Computed values

formula, symmetry, system, experiment, method, remark, result
In2CS, I-42d, +4.5% uniaxial strain along [110], -, WC, -, mean electron mass 0.06 m_e
CoTe5, Cmmm, -, -, DFT-LDA, -, calculated band gap 0.00 eV
Sr2GeO4, Fddd, -0.8% uniaxial strain along [100], -, PET-OMAD-S+D3(BJ) (machine-learned potential), -, "energy relative to the unstrained cell 0.376 meV/atom; uniaxial stress, positive in tension -0.977 GPa"
CuIn4, Im-3m, -, -, PET-OMat-S (machine-learned potential), -, bulk modulus 44 GPa
ScOF, Pmmn, -, -, r2SCAN+D3(BJ), doubtful, hole mass (harmonic mean over directions) 1.453 m_e
ZnTaNi2, P4/mmm, -, -, PET-OMat-S (machine-learned potential), -, volume 13.2 Å³/atom
monoclinic BaBiO3, C2/m, -1.5% uniaxial strain along [001], unstrained BaBiO3 (C2/m): volume = 16.51 Å³/atom (diffraction), PET-OMat-S (machine-learned potential), -, volume 17.2 Å³/atom
Ga2Al5N4Bi3, R3m, -, -, DFT (PBEsol), -, calculated band gap 0.00 eV
Co3Pd2, R-3m, no spin, -, DFT (PBEsol), doubtful, energy relative to the ferromagnetic start 325.6 meV per Co atom
Al7P6Sb, Cm, -, -, r2SCANh, -, calculated smallest direct gap 1.317 eV
γ-InSe, -, +2.4% biaxial strain in the (10-10) plane, "unstrained InSe (γ, R3m): band gap = 1.25 eV (single crystal, 298 K, PL peak energy, exfoliated multilayer flake about 20 nm thick, photoluminescence)", GW (G0W0@r2SCAN), -, calculated band gap 1.45 eV
ScTlSe2O8, P-3m1, -, -, HSE06 hybrid DFT, -, calculated smallest direct gap 5.424 eV; median energy of the optical transitions 10.28 eV
rocksalt NpS, -, -, ordered moment = 0.9 μB (for Np), HSE06 hybrid DFT, -, density of states within about 0.2 eV of the Fermi level 0.933 states/eV per atom; spin polarisation near the Fermi level 52.81 %; largest spin moment on one atom 3.519 μB
BaPd2As2, C2/m, at 3 GPa, -, PET-OMat-S (machine-learned potential), -, volume 20.9 Å³/atom
CuNbS3, R-3, -, -, GW (G0W0@HSE06), -, calculated band gap 0.61 eV
Hf4TiMo, Amm2, -, -, r2SCAN meta-GGA, -, lattice constant a 3.336 Å; lattice constant b 4.849 Å; lattice constant c 15.07 Å; density 11.69 g/cm³; mean distance to the nearest neighbour 2.851 Å; shortest distance from Mo to its first shell of neighbours 2.716 Å